We ran r2SCAN on KCuZrS3 (Cmcm) and found that its effective static dielectric constant seen by a point charge is 28.2.
When a titanium dopant on a palladium site (TiPd) in vysotskite (PdS) is calculated with a hydrogen-like model (on r2SCAN's band mass) (remark: a hydrogen-like estimate), the donor energy level below the bottom of the conduction band is 0.02 eV and the depth ΔE of the deepest defect level from the closer of E$_c$ and E$_v$ is 0.07 eV.
We ran PBEsol on PbCu$_2$SiS$_4$ (#154) and found that its average volume per atom is 19.4 Å^3/atom.
We ran r2SCAN on MgRuO$_4$(11$\bar{1}$) (#14) and found that its WF is 6.39 eV.
We ran r2SCAN on Rb$_3$Ge$_4$ (#81) and found that its D$_{calc}$ is 3.32 g/cm^3, its energy above the lowest-energy combination of other phases is 105 meV per atom, its atomisation energy per atom is 2.67 eV/atom and its electronic DOS g(E$_F$) is 0.13 per eV per atom.
When TlF$_3$ (#71) is calculated with r2SCAN, the total magnetic moment per atom is 0.00 μB/atom.
When BiCd2O2(AsO4) (Cmc21) is calculated with r2SCAN, the D$_{calc}$ is 7.09 g/cm^3, the energy above the lowest-energy combination of other phases is -26 meV per atom and the atomisation energy per atom is 3.84 eV/atom.
When SrCdHf$_7$O$_{16}$ (#146) is calculated with r2SCAN, the D$_{calc}$ is 9.17 g/cm^3, the energy above the lowest-energy combination of other phases is 26 meV per atom and the atomisation energy per atom is 7.26 eV/atom.
We ran r2SCAN+rVV10 on BaCoO$_2$(10$\bar{1}$3) (#152) and found that its γ$_{surf}$ is 0.85 J/m2.
We ran r2SCAN on the (301) surface of SrAg9Zn2 (I41/amd) and found that its γ$_{surf}$ is 0.93 J/m2.
We ran r2SCAN on Li$_2$Ga$_2$TeSe$_3$ (#5) and found that its calculated E$_g$ (direct) is 2.50 eV.
When Zr2AlC MAX phase (P63/mmc) is calculated with r2SCAN, the total magnetic moment per atom is 0.00 μB/atom.
We ran r2SCAN on MgGa$_2$SiN$_4$ (#31) and found that its electron effective mass is 0.27 m₀.
When ZnSb$_2$F$_8$ (#12) (scheme: MBD-FI, parts: layers) is calculated with HSE06+MBD-FI (on r2SCAN+rVV10's structures), the HSE06+MBD-FI exfoliation energy is 16.5 meV Å⁻².
We ran r2SCAN on ZrZnAl$_2$ (#123) and found that its ΔH$_f$ is -0.52 eV/atom.
We ran r2SCAN on SrCaInN(150) (#63) and found that its WF is 2.80 eV.
When LaMgNi$_2$ (#51) is calculated with r2SCAN, the calculated bandgap is 0.00 eV.
When Ca$_7$Ga$_3$N$_2$(110) (#65) is calculated with r2SCAN, the WF is 2.91 eV.
We ran r2SCAN on Cu15Si4-type Li$_{15}$Ge$_4$(110) (remark: on the second side of (110), O next to Li, H to Ge and Li) and found that its dissociation barrier of adsorbed H$_2$O (r2SCAN) is 0.06 eV and its r²SCAN transition state energy for dissociative chemisorption of H$_2$O is -1.071 eV.
When Ba2HfO4 (I4/mmm) is calculated with an estimate of Ce³⁺'s light (PBEsol ΔSCF and a learned potential's force constants, scaled to measurement), the predicted energy of the 5d–4f luminescence of Ce³⁺ is 3.32 eV.
When TaCo$_2$Al$_5$(101) (#139) (spin polarisation off) is calculated with r2SCAN, the WF is 4.56 eV.
When interstitial Na in clinoenstatite (MgSiO3) (P21/c) is calculated with the study of a defect (r2SCAN, against HSE06's band edges, with one trapped carrier's self-interaction removed), the defect formation energy for a midgap Fermi level, minimized over the allowed atomic chemical potentials is 1.04 eV and the E$_f$(Na_i) at E$_F$ = E$_{VBM}$ + E$_g$/2 with μ_Na at its elemental value is 0.18 eV.
We ran r2SCAN on Ba2InSbTe5 (Pnma) and found that its calculated bandgap is 1.37 eV.
We ran G₀W₀@r2SCAN (with r2SCAN's spin-orbit coupling added) on CaPb2O2Br2 (C2/m) and found that its calculated lowest direct G₀W₀ quasiparticle gap including SOC is 3.81 eV and its calculated G₀W₀+SOC gap difference E$_g$(direct) − E$_g$(fundamental) is 0.07 eV.
When spinel MgRh$_2$O$_4$ is calculated with HSE06, the electron Fermi-surface complexity factor calculated with the HSE06 hybrid functional is 6.3, the effective mass m* of electrons along the axis of smallest mass from the HSE06 hybrid functional is 0.60 m₀, the HSE06 electron effective mass along the heaviest direction is 0.60 m₀, the smallest HSE06 direct gap between the first and second conduction bands near the band edge is 0.00 eV, the assured Fermi surface complexity factor for electrons from HSE06 is 6.3 and the assured HSE06 electron DOS effective mass is 2.05 m₀.
When IrAl$_3$(21$\bar{3}$0) (#194) is calculated with r2SCAN, the WF is 4.44 eV.
We ran r2SCAN on the (20-1) surface of Nd2Rh4In3 (C2/m) and found that its WF is 2.80 eV.
When CaF2 (Fm-3m) is calculated with a hybrid's calculation of manganese's light (HSE06 ΔSCF on r2SCAN+U's structure, scaled to measurement), the Mn²⁺ photoluminescence (PL) energy is 2.452 eV.
We ran r2SCAN+rVV10 on Cs$_3$Y$_3$HgCd$_2$Se$_9$ (#63) and found that its calculated bandgap is 2.32 eV.
We ran DD-RSH-CAM with spin-orbit coupling on Ag$_2$Al$_2$Te$_3$S (#5) and found that its calculated DD-RSH-CAM minimum direct gap minus fundamental gap is 0.00 eV.
We ran r2SCAN on a dilute Ge solute in Hf3BN2 (Immm) and found that its solution energy of Ge relative to its pure element is 1.80 eV, its dissolution energy of germanium at saturation is 3.35 eV and its lattice volume change per dissolved germanium atom is 11.2 Å^3.
We ran HSE06 on Bi8CrSb3S16Br4 (C2/m) and found that its calculated bandgap is 0.97 eV.